Computed values

In2GaN3 (P3m1), (11-20) surface, 3.4 Å film
functional: PBE
remark: doubtful: it includes the strain energy of another functional's geometry
surface energy per unit area: 1.1 J/m2

AuGe2, (311)-oriented film, about 8 Å thick, with In for the outermost Ge
functional: PBEsol
vacuum work function: 4.3 eV

Ta2O5 (Cmmm, #65)
functional: HSE06@PBE
calculated smallest valence-to-conduction band gap at the same k-point: 4.520 eV
measured: Ta2O5 (Amm2): band gap 4.0 eV (powder, diffuse reflectance)

FeTeS (Pmn2_1, #31)
functional: PBEsol
ρ: 7.189 g/cm³
nearest-neighbor distance averaged over all atoms: 2.329 Å
unit-cell parameter a: 3.610 Å
unit-cell parameter b: 4.776 Å
unit-cell edge length c: 5.773 Å
average bond length from Te to its 3 closest atoms: 2.457 Å

α′-FeCo, (110) face, 6.0 Å film
functional: PBE
vacuum work function: 4.8 eV

AlNbHfC (P-3m1, #164), point defect V_Al⁰, 32-atom cell
functional: r2SCAN
mean outward NN displacement Δr around the defect: -0.009 Å
largest displacement of a host atom: 0.090 Å

In2GaP2Sb (P3m1)
functional: PBEsol
formation energy: -0.1 eV atom⁻¹

Sr3P4 (Fdd2, #43), (010) face, 4.3 Å film
functional: HSE06
calculated energy gap: 2.0 eV